First-principles data

Zr2FePd (P4/mmm), (110) surface, 6.8 Å film by DFT-r2SCAN => avg. NN distance r_NN 2.722 Å, slab thickness between the outermost nuclei 4.665 Å, minimum distance between any two atoms 2.593 Å
Co2 In1 Y1 (Pmma, No. 51), Al dopant on an In site, 1 in 8 by vdW-DF2 (remark: doubtful: it includes the strain energy of another functional's geometry) => energy of substitution -0.46 eV
B1 UAs by rVV10 => density of states within about 0.4 eV of the Fermi energy 2.717 states/eV per atom, spin polarization near the Fermi level 76.86 %, maximum local spin moment 2.129 μ_B [lab value: ordered moment = 2.25 μB (for U)]
Lu2 O2 Se1 (P63/mmc, No. 194) by DFT-r2SCAN => lattice parameter a 3.739 Å, c-axis length 13.39 Å
Mo1 Nb1 W2 (F-43m, No. 216), (110) face, 9.0 Å film by DFT-r2SCAN => theoretical band gap E_g 0.00 eV
TiPt (Pnma), (001) surface, 5.4 Å film by DFT-PBEsol => avg. NN distance r_NN 2.530 Å, slab thickness between the outermost nuclei 3.721 Å, minimum distance between any two atoms 2.499 Å
La1 Ni6 Pt4 Y1 (Immm, No. 71) by DFT-HSE06 (remark: doubtful: the run may have ended in a false, metastable or unconverged electronic or spin state) => density of states within about 0.4 eV of the Fermi energy 0.289 states/eV per atom, spin polarization near the Fermi level -12.79 %, maximum local spin moment 1.041 μ_B
Ba1 Se4 Ti1 Zn1 (P4/nbm, No. 125), (100) face, 16.3 Å film by DFT-r2SCAN => theoretical band gap E_g 1.94 eV